DFT results

Crystal & Symmetry & System & measured & Functional & Remark & Result \\
\hline
Al6GaBP8 & F-43m & - & - & SevenNet-l3i5 (machine-learned potential) & - & bulk elastic modulus 95 GPa \\
BaZnPF & P4/nmm & neutral P-on-Zn antisite, 32-atom cell, from the pure elements & - & SevenNet-l3i5 (machine-learned potential) & - & formation enthalpy 2.3 eV \\
Al2AsSb & P3m1 & P substituting for As, 1 in 9 & - & MACE-MPA-0 (machine-learned potential) & - & substitution energy -0.1 eV \\
hexagonal W2NbCN2 & P-6m2 & substitutional Bi impurity at the W site, -2.4% biaxial strain in the (0001) plane (indexed on the ordered cell), 1 in 8 & - & PET-MAD-S 1.6 (machine-learned potential) & - & substitution energy 7.0 eV \\
Si2CGe & P3m1 & B substituting for C (site 2 of 2), 25% B & - & PBEsol & - & unit cell dimension a 3.440 angstrom; lattice constant c 11.95 angstrom; doped-site bond distance d_avg, averaged over the 4 nearest neighbours 2.020 angstrom; relative change in volume per atom 2.442 % \\
WTaSe4 & - & neutral Ta vacancy defect in a sheet, supercell of 36 atoms & - & PBEsol & - & WF 5.3 eV \\
zinc-blende SiGe & F-43m & As substituting for Ge, 12.5% As & - & PBE & doubtful & net spin magnetic moment per cell 0.079 μ_B; largest on-site spin moment 0.002 μ_B \\
trigonal Bi2Mg2Ca & P-3m1 & neutral Bi-on-Mg antisite, supercell of 30 atoms & - & PBEsol & - & mean outward displacement of first-shell atoms from the defect site 0.238 angstrom; largest displacement magnitude among host-lattice atoms 0.248 angstrom \\
PtPd3Ge2Si2 & Pm & - & - & PBEsol & - & volume per atom 15 Å³ per atom \\
trigonal TaBaSbO6 & P312 & - & - & PBEsol & - & unit cell dimension a 5.373 angstrom; lattice constant c 5.690 angstrom \\
rhombohedral Al2BiLuO6 & R3 & substitutional Ge impurity at the Bi site, 1 in every 4 substituted & - & r2SCAN & - & substitution energy 1.1 eV \\
tetragonal GaIn5Pt3 & I-4m2 & - & - & PET-OMat-S (machine-learned potential) & - & volume per atom 22 Å³ per atom \\
rhombohedral ordered Ga0.6Al0.4P0.4As0.6 & R3m & - & - & PBE+D3 & doubtful: it includes the strain energy of another functional's geometry & E_f -0.5 eV atom⁻¹ \\
zinc-blende GaP & F-43m & (110) surface, 7.8 Å film & electron affinity = 3.74 eV ((110) face, photoemission ionisation energy less the band gap) & PBE & - & electron affinity 4.1 eV \\
Mg4ZnO5 & R-3m & - & - & SevenNet-l3i5 (machine-learned potential) & - & bulk elastic modulus 145 GPa \\
GaAl2As3 & - & (010) film, about 12 Å thick ({110} on the underlying cubic axes) & - & MS2 & - & electron affinity 4.1 eV \\
trigonal Zr2HfS6 & P-3m1 & - & - & LDA & doubtful: it includes the strain energy of another functional's geometry & E_f -1.6 eV atom⁻¹ \\
Sn4Ge3C & P-43m & - & - & PET-OMAD-S (machine-learned potential) & - & volume per atom 25 Å³ per atom \\
rhombohedral ordered Mg0.5Cd0.5Te(11-20) slab & R3m & film 11.4 angstroms in thickness & - & PBEsol & - & valence band maximum below the vacuum level 5.5 eV \\
cubic Pb3SiGe4 & P-43m & - & - & PBE & - & average DOS within approximately ±0.4 eV of the Fermi level 0.180 states/eV per atom; isotropic shear modulus μ (Hill approximation) 22.77 GPa; Young's modulus (Voigt–Reuss–Hill average) 57.86 GPa; maximum zone-centre phonon frequency ω_max of the modelled cell 308.0 cm⁻¹; mixing energy relative to SiGe and PbGe in the F-43m structure 47.68 meV per atom \\
Al5InN6 & P2/m & neutral Al vacancy (site 2 of 3), 24-atom cell & - & PBEsol & doubtful: the moment doesn't fit the electron count, so bands are partly filled on this k-mesh & net spin magnetic moment per cell 0.827 μ_B; largest on-site spin moment 0.116 μ_B \\
monoclinic GeSi2N4(010) slab & P21/m & film 5.9 angstroms in thickness & - & PBEsol & - & surface energy 2.5 J/m2 \\
anatase-type ZrO2 & I41/amd & N substituting for O, 1 in 20 & - & r2SCAN+rVV10 & - & net spin magnetic moment per cell 1 μ_B; largest on-site spin moment 0.642 μ_B \\
cubic ZnPdBe4 & F-43m & substitutional Ni impurity at the Zn site, 1 in every 4 substituted & - & TPSS & - & average DOS within approximately ±0.4 eV of the Fermi level 0.181 states/eV per atom \\
trigonal TiHf2S3Se3 & P3m1 & - & - & PBE+D3(BJ) & - & isotropic shear modulus μ (Hill approximation) 27.97 GPa; Young's modulus (Voigt–Reuss–Hill average) 67.57 GPa; single-crystal elastic constant C11 125.5 GPa; single-crystal elastic constant C12 23.00 GPa; single-crystal elastic constant C13 10.91 GPa \\
K5Te3 & P-1 & Bi substituting for Te (10-fold site), 1 in 12 & - & revPBE & doubtful: the moment doesn't fit the electron count, so bands are partly filled on this k-mesh & net spin magnetic moment per cell 2 μ_B; largest on-site spin moment 1.226 μ_B \\
orthorhombic AlCuTi2 & Cmmm & - & - & PBEsol & - & average DOS within approximately ±0.4 eV of the Fermi level 0.976 states/eV per atom \\
W2NbS6 & - & neutral S vacancy defect (next to 2 Nb and 1 W) in a sheet, supercell of 27 atoms & - & r2SCAN & - & average DOS within approximately ±0.4 eV of the Fermi level 0.390 states/eV per atom \\
3R-gallium monoselenide & - & 2D slab, layer count 3 & GaSe (phase not stated): ionisation energy = 5.4 eV & PBE+D3(BJ) & - & valence band maximum below the vacuum level 5.3 eV \\
wurtzite cadmium monosulfide(10-10) slab & P63mc & film 7.1 angstroms in thickness & CdS (P63mc): ionisation energy = 7.26 eV (photoemission) & PBEsol & - & valence band maximum below the vacuum level 5.9 eV \\
hexagonal ordered HfTa0.5Nb0.5N2 & P-6m2 & - & - & SCAN & - & average DOS within approximately ±0.4 eV of the Fermi level 0.340 states/eV per atom \\
cubic TlZr3 & Pm-3n & substitutional Au impurity at the Tl site, 1 in every 8 substituted & - & PBE & - & average DOS within approximately ±0.4 eV of the Fermi level 0.871 states/eV per atom \\